Task: estimate the PBE+D2 result for TiS2 (P-3m1).
Answer: calculated electronic band gap 0.00 eV
In the lab, it shows a band gap of 0.3 eV (give or take 0.1, an indirect gap, at an unstated temperature, by angle-resolved photoemission, on a nearly stoichiometric sample).

Task: estimate the HSE06 result for WMoSeTe3 (P3m1) (-2.4% biaxial strain in the (0001) plane).
Answer: calculated E_g (direct) 1.387 eV

Q: What does PET-OMAD-S (machine-learned potential) give for Zr2Nb3CN4 (Immm)?
A: The heat of formation is -1.34 eV per atom.

Task: estimate the PBE0 result for TaNbO₅ (tantalum niobium oxide) (Pm, no. 6).
Answer: calculated E_g (direct) 4.361 eV